{"compound": "SnCoSc2", "space_group": "P4/mmm", "method": "MACE-MPA-0 (machine-learned potential)", "average volume per atom [Å3/atom]": 19.0}
{"compound": "MoCuO4-III", "measured": "volume 11.13 Å³/atom (diffraction)", "method": "HISS", "remark": "not the ground state", "average volume per atom [Å3/atom]": 11.2}